Task: estimate the optB86b-vdW result for RbKNaTiOF5 (Imm2) (remark: doubtful: it includes the strain energy of another functional's geometry).
Answer: formation energy per atom -3.20 eV/atom

Q: What does PBEsol give for BaAl4Ge2Si (P4/mmm)?
A: The V/N is 21.4 A^3/atom.

Task: estimate the MACE-MPA-0 (machine-learned potential) result for ScMo5 (C2/m).
Answer: lowest zone-centre optic mode frequency (negative when imaginary) 118.8 cm⁻¹

Q: What does PBEsol give for Sc3RhZn2 (P4/mmm) (on the lattice of Y3RhZn2) (remark: without LO-TO splitting)?
A: The ω_max(Γ) is 215 cm⁻¹.

Q: What does PBEsol give for AgSnGaF6 (P3) (+3% biaxial strain in (0001), no Poisson relaxation) (remark: without LO-TO splitting)?
A: The ω_max(Γ) is 487 cm⁻¹.

Q: What does PBEsol give for Ba3Ta2O8 (R-3m) (remark: without LO-TO splitting)?
A: The ω_max(Γ) is 868 cm⁻¹.

Task: estimate the SevenNet-l3i5 (machine-learned potential) result for CdIn2PbO6 (R3).
Answer: V/N 13.9 A^3/atom

Q: What does r2SCAN+SOC give for La2PdCuGe2 (P-6m2) (at 1.5 GPa)?
A: The V/N is 22.3 A^3/atom.

Task: estimate the LDA result for HfTiN2S (I4mm) (remark: doubtful).
Answer: electron band mass 0.23 m0

Q: What does PBEsol+DMFT give for Co3Si (P6_3/mmc)?
A: The long-time d-shell moment in the paramagnet (maximum over sites) is 0.267 Bohr magnetons, the instantaneous d-shell moment (maximum over sites) is 1.434 Bohr magnetons and the ratio of the quasiparticle effective mass to the band mass is 1.534.

Q: What does vdW-DF-cx give for Sn4PbS2Se3 (Imm2) (under an applied pressure of 2 GPa)?
A: The calculated energy band gap is 0.00 eV.

Q: What does BLYP give for Mg2PbGeBi4 (I-4)?
A: The V/N is 41.0 A^3/atom.

Task: estimate the HISS result for CdMn4Se4Te (Cm) (on the lattice of CdZn4Se4Te).
Answer: magnetic moment per atom 2.00 Bohr magnetons per atom

Task: estimate the r²SCAN result for enargite-type Cu3PS4 ((001)-plane biaxial strain: -0.8%).
Answer: low-frequency dielectric constant 9.9

Q: What does r2SCAN+SOC give for delafossite YCuO2 (R-3m) ((11-20)-plane biaxial strain: -1%)?
A: The calculated energy band gap is 2.83 eV.
In the lab, unstrained YCuO2 (phase not stated) shows an optical gap of 3.5 eV.

Task: estimate the HSE06 result for Ba3CuAg2O6 (C2/m).
Answer: calculated energy band gap 0.00 eV

Task: estimate the HISS result for MgZn2S3 (Imm2).
Answer: calculated lowest direct band-gap energy E_dir 4.250 eV

Task: estimate the r²SCAN result for LiInSSe (I2_12_12_1) (-1.5% uniaxial deformation along [100]).
Answer: low-frequency dielectric constant 8.0

Q: What does PBEsol give for InAl2PAs2 (Immm)?
A: The formation energy per atom is -0.18 eV/atom.

Q: What does BEEF-vdW give for Si3Se4 (C2/m)?
A: The electronic density of states near the Fermi level (within about 0.2 eV) is 0.296 states/eV per atom.

Q: What does SevenNet-l3i5 (machine-learned potential) give for Nb5Mo3 (P4/mmm) ((100)-plane biaxial strain: -2%) (remark: without LO-TO splitting)?
A: The ω_max(Γ) is 199 cm⁻¹.

Task: estimate the LDA result for Rb2TlInBr4 (P2/m) (remark: doubtful).
Answer: reciprocal of the direction-averaged inverse hole effective mass 2.050 m0

Q: What does PBEsol give for Ag2ZnCl4 (I-42m)?
A: The V/N is 26.5 A^3/atom.

Q: What does r²SCAN give for AgHg2ScSe3S (Cm)?
A: The average Sc-site bond length (4 nearest neighbors) is 2.550 Å.

Q: What does DD-RSH-CAM give for CsKH2I4 (I422) (under an applied pressure of 2 GPa)?
A: The calculated energy band gap is 5.68 eV.

Q: What does r²SCAN give for InGaAl2P4 (Cm) ((001)-plane biaxial strain: -4.5%)?
A: The largest In–ligand distance in the first coordination shell is 2.495 Å and the relative change in the (001) interplanar spacing is 3.744 %.

Q: What does HSE06 give for cristobalite-type GaPO4 (C222_1)?
A: The cell length a is 7.105 Å, the cell length b is 7.130 Å, the lattice parameter c is 7.035 Å, the ρ is 3.069 g cm⁻³ and the avg. NN distance rNN is 1.578 Å.
Experimentally, it has a = 6.988, b = 6.962, c = 6.877 Å (powder, diffraction, on the paper's own axes) and a density of 3.26 g/cm³ (orthorhombic (pseudotetragonal), metastable modification, X-ray density).

Q: What does r2SCAN+D3(BJ) give for ordered Ge0.5Si0.5O2 (Cmmm)?
A: The low-frequency dielectric constant is 11.5.

Task: estimate the PBEsol result for stannite-type Cu2ZnGeTe4 (+1.5% uniaxial deformation along [100]).
Answer: strain-induced change in total energy 0.846 meV per atom and uniaxial stress (+ tensile, − compressive) 0.688 GPa

Task: estimate the r2SCAN+rVV10 result for Au2AgCoIn2 (P-4m2) (remark: not the ground state).
Answer: calculated energy band gap 0.00 eV

Task: estimate the PET-OMat-S (machine-learned potential) result for ordered Sn0.125Si0.875 (Cm).
Answer: lowest zone-centre optic mode frequency (negative when imaginary) 70.14 cm⁻¹

Q: What does PBEsol give for HfMo2Si6 (C222) (remark: doubtful)?
A: The e-ph coupling constant is 0.263 and the conduction-electron mean free path at room temperature is 7.563 nm.